DFT results

[r2SCAN] RbNdP₄O₁₂ (space group C2/c): bulk over shear modulus = 1.16, longitudinal sound speed = 4.41 km/s, transverse sound speed = 2.79 km/s, mean sound speed = 3.07 km/s, Debye temperature = 379 K, minimum lattice thermal conductivity = 0.96 W/(m K)
[r2SCAN] cubic perovskite BaSnO₃: bulk over shear modulus = 1.54, longitudinal sound speed = 6.42 km/s, transverse sound speed = 3.79 km/s, mean sound speed = 4.20 km/s, Debye temperature = 517 K, minimum lattice thermal conductivity = 1.3 W/(m K); vs observed: longitudinal speed of sound = 6.373 km/s (polycrystal, 95% dense, ultrasonic pulse-echo), transverse speed of sound = 3.81 km/s (at 95% of the theoretical density, at room temperature, by ultrasonic pulse-echo, on a sintered polycrystal), Debye temperature = 522 K (cubic, ceramic, from elastic constants)
[r2SCAN+U] Sr2YWO6 (space group C2/m): bulk over shear modulus = 2.42, longitudinal sound speed = 5.98 km/s, transverse sound speed = 3.09 km/s, mean sound speed = 3.46 km/s, Debye temperature = 427 K, minimum lattice thermal conductivity = 1.2 W/(m K)
[r2SCAN] Ca₃Ni₄B₄N₃ (space group I4/mmm) (remark: metallic, and in good metals electrons carry most of the heat): bulk over shear modulus = 1.82, longitudinal sound speed = 7.49 km/s, transverse sound speed = 4.22 km/s, mean sound speed = 4.69 km/s, Debye temperature = 626 K, minimum lattice thermal conductivity = 1.8 W/(m K)